Computed values

We ran PBE+D3(BJ) on a two-dimensional structure of PtAsBr (P3m1, No. 156) (2-layer-thick film) and found that its cleaving energy is 0.47 J m-2. We ran RPBE on a N-for-O substitution (site 4 of 5) in Zn3Mg2O5 (R3m, No. 160) (with 20% nitrogen) and found that its total spin magnetic moment of the cell is 0.960 Bohr magnetons and its maximum spin magnetic moment on a single atom is 0.673 Bohr magnetons. We ran PBE+D3(BJ) on Mo2SSe3 (P3m1) and found that its a-axis lattice constant is 3.246 Å and its lattice parameter c is 12.57 Å. When the AlZnV2(110) surface (P4/mmm, No. 123) (thickness t = 7.3 Å) is calculated with PBE, the surface formation energy is 2.02 J m-2. When neutral As on the Tl site (next to 1 As and 3 P) in Al3Tl3P3SbAs2 (P31m, No. 157) (cell size N_atoms = 36) is calculated with PBEsol, the mean radial displacement of the defect's first coordination shell (positive outward) is -0.064 Å and the maximum atomic displacement in the host lattice is 0.123 Å. When AlSb (F-43m) is calculated with PET-OMat-S (machine-learned potential), the cell volume per atom is 30.2 Å³/atom. When it is measured, the volume is 28.86 Å³/atom (diffraction). When low cristobalite (SiO2) is calculated with PBE+D3, the E_form is -2.73 eV atom⁻¹. As measured, SiO2 (P41212) has a formation enthalpy of -216.9 kcal/mol (α-cristobalite, 298 K). When the Al3Ni(010) surface (C2/m, No. 12) (thickness t = 4.2 Å) is calculated with LDA, the work function Φ is 4.49 eV. We ran LDA on GeSb2Te4 (R-3m, No. 166) and found that its cell volume per atom is 28.7 Å³/atom. When the InNa(001) surface (Fd-3m, No. 227) (thickness t = 7.4 Å) is calculated with LDA (remark: doubtful: it includes the strain energy of another functional's geometry), the surface formation energy is 0.63 J m-2. We ran PBEsol on RuZrSrBaO6 (Pmmm, No. 47) and found that its cell volume per atom is 13.2 Å³/atom. When a two-dimensional structure of VCl3 is calculated with PBEsol, the average in-plane Young's modulus of the sheet is 23.50 N/m and the maximum spin magnetic moment on a single atom is 1.885 Bohr magnetons. When Cd2SeTe (P3m1, No. 156) is calculated with HSE06, the calculated band gap is 0.99 eV. We ran PBEsol on the NiHfGeSi(100) surface (Pmn21, No. 31) (thickness t = 7.8 Å) and found that its work function Φ is 4.24 eV. We ran PBEsol on CoB (Pnma, No. 62) and found that its density of states within about 0.4 eV of the Fermi energy is 0.309 states/eV per atom. When N substituting for C in 3C-SiC (F-43m) (1 in 16) is calculated with r2SCAN, the calculated largest eigenvalue gap in the neighborhood of the Fermi level is 1.535 eV and the calculated energy separation between the highest filled and lowest empty states is 0.000 eV. Experiment gives undoped SiC (3C, zincblende, F-43m) a band gap of 2.4 eV (298 K). We ran PET-OMat-S (machine-learned potential) on Cu3Mn9CN2 (P-3m1, No. 164) and found that its E_form is -0.11 eV atom⁻¹. We ran LDA on the (100) facet of anhydrite (CaSO4) (thickness t = 3.5 Å) and found that its electron affinity is 2.34 eV. When the AlIn2P2As(010) surface (Cm, No. 8) (thickness t = 4.1 Å) is calculated with PBE0@PBE, the calculated smallest valence-to-conduction band gap at the same k-point is 3.351 eV. We ran PBE on a neutral Hf monovacancy in ZrHfSe2Te2 (P3m1, No. 156) (24-atom supercell, referenced to the pure elements) (remark: doubtful: it includes the strain energy of another functional's geometry) and found that its formation energy is 4.45 eV. When a Pb-for-In substitution in zincblende InAs (F-43m, No. 216) (on 1 of 16 sublattice sites) is calculated with PBEsol, the a-axis lattice constant is 6.116 Å, the mean distance between the dopant and its 4 nearest neighbours is 2.773 Å and the relative change in mean atomic volume is 1.396 %. When Ga2NAs (P3m1, No. 156) is calculated with PBE+D3, the density of states within about 0.4 eV of the Fermi energy is 0.114 states/eV per atom. When the NiPdGeSi(110) surface (Pmm2, No. 25) (thickness t = 4.6 Å) is calculated with SevenNet-0 (machine-learned potential), the surface formation energy is 0.55 J m-2. When a neutral Sc monovacancy in rocksalt ScN (Fm-3m, No. 225) (cell size N_atoms = 32) is calculated with PBEsol, the mean radial displacement of the defect's first coordination shell (positive outward) is 0.124 Å and the maximum atomic displacement in the host lattice is 0.124 Å. We ran PBE on Ga5AlIn2O12 (P1, No. 1) and found that its calculated density is 5.659 g cm⁻³, its mean nearest-neighbor separation is 1.906 Å, its a-axis lattice constant is 6.312 Å, its b is 6.540 Å, its lattice parameter c is 6.774 Å and its mean Ga–neighbor distance (4 nearest neighbors) is 1.904 Å. We ran LDA on ReWS4 (C2/m, No. 12) (remark: doubtful: it includes the strain energy of another functional's geometry) and found that its E_form is -0.73 eV atom⁻¹. We ran LDA on a sheet of β-PbO (Pbcm) (1 layer) and found that its ionisation energy is 5.09 eV. We ran r2SCAN+D3(BJ) on the BiCuSCl2(100) surface (Cmcm, No. 63) (thickness t = 6.0 Å) and found that its ionisation energy is 6.00 eV. When YTh (P4/mmm) is calculated with r2SCAN, the cell volume per atom is 32.4 Å³/atom. We ran PET-MAD-S 1.6 (machine-learned potential) on the (001) surface of AuSb2 (Pa-3) (13.6 Å film) and found that its surface formation energy is 0.41 J m-2. We ran LDA on a sheet of 3R-MoS2 (R3m) (1 layer) and found that its calculated band gap is 1.81 eV. We ran r2SCAN+D4 on MgCd2Zn3O6 (C2) (remark: doubtful: it includes the strain energy of another functional's geometry) and found that its mixing energy relative to CdZnO2 and MgZnO2 in the P-4m2 structure is 5.624 meV per atom.